Simulation summary

crystal & space group & case & measured & method & remark & result \\
\hline
Zn$_{5}$Se$_{4}$S & I$\bar{4}$ & - & - & r2SCAN+rVV10 & - & density 5.15 g/cm³; energy above competing phases 3 meV/atom; cohesive energy 3.08 eV/atom \\
CsCl-type ScCu & - & - & volume 17.26 Å³/atom (diffraction) & r2SCAN meta-GGA & - & volume 17.0 Å³ per atom \\
cubic perovskite BaSiO$_{3}$ & Pm$\bar{3}$m & - & - & HSE06 hybrid DFT & - & calculated band gap 3.33 eV \\
SiAsS & P$\bar{1}$ & anion: S & - & r2SCAN+rVV10 & - & energy of hydrolysis to H2S -1.47 eV per H₂O \\
MgSc2S4 & Fd-3m & (311) surface & - & r2SCAN+rVV10 & - & surface energy 0.94 J/m² \\
Ag$_{4}$CuBr$_{5}$ & R3m & - & - & r2SCAN+rVV10 & - & density 5.38 g/cm³; energy above competing phases 81 meV/atom; cohesive energy 2.76 eV/atom \\
PrCd$_{3}$P$_{3}$ & P6$_{3}$/mmc & - & - & HSE06 hybrid DFT & 4f levels left out & calculated band gap 0.96 eV \\
Ca3Pt2Zn2P4 & P-3m1 & - & - & r2SCAN meta-GGA & - & bulk modulus 90 GPa \\
α-P$_{4}$S$_{3}$ & - & - & density 2.03 g/cm³ (290 K, specific gravity at 17 C) & r2SCAN+rVV10 & - & density 2.13 g/cm³; energy above competing phases 4 meV/atom; cohesive energy 3.50 eV/atom \\
HgGaAlS4 & I-4 & (101) surface & - & r2SCAN meta-GGA & - & surface energy 0.49 J/m² \\
BaY$_{4}$O$_{6}$ & Cmcm & - & - & r2SCAN meta-GGA & - & density 5.89 g/cm³; energy above competing phases 194 meV/atom; cohesive energy 6.56 eV/atom; states at Fermi level 0.24 per eV per atom \\
BaCa$_{2}$(CO$_{3}$)$_{2}$F$_{2}$ & Cmcm & - & - & the study of doping limits (r2SCAN+rVV10, against HSE06's band edges) & - & n-type doping limit below the conduction-band bottom 1.76 eV \\
Bi2O2Te & I4/mmm & - & - & HSE06 with spin-orbit coupling & - & narrowing of HSE06's band gap by spin-orbit coupling 0.26 eV \\
NaBaGaS$_{3}$ & Pnma & - & - & an estimate of Ce³⁺'s light (r2SCAN+U ΔSCF and a learned potential's force constants) & - & estimated Stokes shift of Ce³⁺ 0.27 eV; estimated width of each of Ce³⁺'s two emission bands at 300 K 202 meV \\
PaGe$_{3}$ & Pm$\bar{3}$m & - & - & r2SCAN+rVV10 & - & volume 19.0 Å³ per atom \\
Cs$_{4}$CaI$_{6}$ & R$\bar{3}$c & (12$\bar{3}$2) surface & - & r2SCAN+rVV10 & - & surface energy 0.22 J/m² \\
CoPtBe$_{2}$ & Fm$\bar{3}$m & - & - & r2SCAN meta-GGA & - & bulk modulus 186 GPa \\
MoPt$_{3}$Si$_{4}$ & Pnma & C$_{i}$ & - & r2SCAN meta-GGA & - & binding energy of one added C atom -2.33 eV; volume that one added C atom takes up 10.4 Å³; change of the cell's net moment with one C atom added 0.00 μB \\
Sr2CrSbO6 & I4/m & - & - & r2SCAN+U & - & volume 12.2 Å³ per atom \\
Al$_{16}$Ti$_{7}$TcO$_{40}$ & Fmm2 & - & - & r2SCAN meta-GGA & - & bulk modulus 201 GPa \\
Hf7Te & Fm-3m & - & - & r2SCAN meta-GGA & - & volume 21.8 Å³ per atom \\
Sr$_{3}$SiO$_{5}$ & I4/mcm & - & Sr3SiO5 (P4/ncc): volume 14.44 Å³/atom (diffraction) & r2SCAN meta-GGA & - & volume 14.2 Å³ per atom \\
Y$_{2}$Rh$_{2}$In & P4/mbm & - & - & r2SCAN meta-GGA & - & density 7.86 g/cm³; energy above competing phases 43 meV/atom; cohesive energy 5.11 eV/atom; states at Fermi level 0.53 per eV per atom \\
YNiAl$_{4}$Ge$_{2}$ & R$\bar{3}$m & - & - & GGA-PBEsol & - & shear modulus 59 GPa; Young's modulus 146 GPa \\